orthorhombic CaAlMn2Bi4 (Pmm2); r²SCAN; maximum local spin moment 3.969 μ_B
orthorhombic TiVGa5 (Pmc2_1), +2% biaxial strain in the (010) plane; PBE; DOS within ~0.4 eV of E_F 0.534 states/eV per atom; energy difference ΔE with respect to the unstrained lattice 8.753 meV per atom; mean in-plane stress σ_∥ (positive = tensile) 4.276 GPa
trigonal MgZn2O3 (P3m1), P3m1 order with 17% unlike pairs; PBE; theoretical lowest direct band-gap energy E_dir 1.167 eV [measured: MgZn2O3 (alloy, P63mc): band gap = 3.99 eV (film, optical transmission)]
α-titanium (P6_3/mmc); r²SCAN; DOS within ~0.2 eV of E_F 0.839 states/eV per atom; ⟨v_F⟩ 3.169 10⁵ m/s